LaYAl2O6 (space group R32) ((0001) plane strained biaxially by -1.5%, remaining dimensions unchanged) was studied in HSE06@PBE, where its theoretical smallest direct gap equals 6.677 eV.
Within DFT-LDA, AlB5N3P3 (space group Cm) ((001) plane strained biaxially by -2.4%, remaining dimensions unchanged) is found to have a theoretical smallest direct gap of 0.700 eV.
Within DFT-LDA, NaBr (sodium bromide) (space group Pm-3m) is found to have a theoretical smallest direct gap of 3.529 eV. In the lab, NaBr (Fm-3m) shows a band gap of 7.1 eV.
HfPtS4 (space group P2/m) ((100) plane strained biaxially by +2.4%, remaining dimensions unchanged) was studied in GLLB-SC, where its theoretical smallest direct gap equals 1.482 eV.
Within PBE0, Pb2BiTaO6 (space group Pmm2) is found to have a theoretical smallest direct gap of 3.195 eV.
InAlN2 (space group R3m) (under 3 GPa pressure) was studied in PBE0@PBE, where its theoretical smallest direct gap equals 2.589 eV. In the lab, Al0.5In0.5N (alloy, wurtzite, P63mc) shows an optical gap of 2.56 eV (film, sputtered on sapphire, degenerate n-type 10^20-10^21 cm-3, Burstein-Moss shifted).
Within HSE06@PBE, In2GaYN4 (space group Pm) (under 6 GPa pressure) is found to have a theoretical smallest direct gap of 1.828 eV.
Within mBJ, cubic tripotassium antimonide (space group Fm-3m) is found to have a theoretical smallest direct gap of 2.083 eV. When it is measured, the band gap is 1.4 eV (cubic, p-type).
Within HSE, CuPt-ordered GaAlAs2 is found to have a theoretical smallest direct gap of 1.762 eV.
Al4TeSeS2 (space group P3m1) (+1.5% uniaxial strain along [1-100], other dimensions held) was studied in HSE06+D3(BJ), where its theoretical smallest direct gap equals 1.828 eV.
Within GW (G₀W₀@PBE), orthorhombic caustic soda (initial structure: P21/m) is found to have a theoretical smallest direct gap of 5.618 eV.
A sheet of PtAsF (+3% uniaxial strain in its plane, at right angles to a shortest lattice vector) was studied in HSE, where its theoretical smallest direct gap equals 3.012 eV.
Within r²SCAN, GeZn4O5 (space group R3m) is found to have a theoretical smallest direct gap of 1.080 eV.
Within GGA-PBE, Mg2TiSiO6 (space group R3) is found to have a theoretical smallest direct gap of 3.415 eV.
Within DFT-LDA, SnMgO2 (space group P4/nmm) is found to have a theoretical smallest direct gap of 1.671 eV.
Mo2SSe3 (space group P-6m2) was studied in PBE+D3(BJ), where its theoretical smallest direct gap equals 0.923 eV.
Within HSE06@PBE, alpha-gallia is found to have a theoretical smallest direct gap of 4.609 eV. Experiment gives it a smallest direct gap of 5.3 eV (α (corundum)).
Within revPBE, HfZrO4 (space group P-4m2) (at 16 GPa) is found to have a theoretical smallest direct gap of 4.412 eV.
Within GW (G₀W₀@PBEsol), SrPbHf2O6 (space group Pmm2) is found to have a theoretical smallest direct gap of 4.248 eV.
Within HSE06@PBE, InAlO3 (space group R32) (uniaxial strain ∥ [1-100]: +2.25%, transverse dimensions constant) is found to have a theoretical smallest direct gap of 4.232 eV.
Within GW (G₀W₀@PBE), GeSi3 (space group R3m) (+4.5% biaxial strain in the (0001) plane) (remark: doubtful: a single step from semilocal orbitals may not be sound here) is found to have a theoretical smallest direct gap of 0.347 eV.
Within GW (G₀W₀@PBE), Cu2O (dicopper oxide) (space group Pn-3m) (-3% axial strain in the [111] direction) is found to have a theoretical smallest direct gap of 1.218 eV. As measured, unstrained Cu2O (cuprite, Pn-3m) has a band gap of 2.17 eV (single crystal, 1.2 K, optical absorption).
Ga2PAs (space group P-4m2) was studied in GGA-PBEsol, where its theoretical smallest direct gap equals 1.050 eV. As measured, GaP0.5As0.5 (alloy, F-43m) has a smallest direct gap of 2.04 eV (polycrystal, 1e+17 carriers per cm³, 300 K, electroreflectance).
Within HSE, Ge9Si (space group Imm2) is found to have a theoretical smallest direct gap of 1.035 eV.